With PBE+D3(BJ), we obtain for KAlF4 (I-4m2) a volume of 15.4 Å³/atom. Measurements on KAlF4 (P4/mbm) find a volume of 13.04 Å³/atom (diffraction).
With DFT-PBEsol, we obtain for CdSnPAs (R3m) a volume of 26.7 Å³/atom.
Calculations on Pt2Ga3 (P-3m1) with DFT-r2SCAN yield a volume of 16.4 Å³/atom. Measurements on Pt2Ga3 (P-3m1) find a volume of 15.95 Å³/atom (diffraction).
With PET-MAD-S 1.6 (machine-learned potential), we obtain for cubic perovskite CsMgF3 a volume of 14.7 Å³/atom.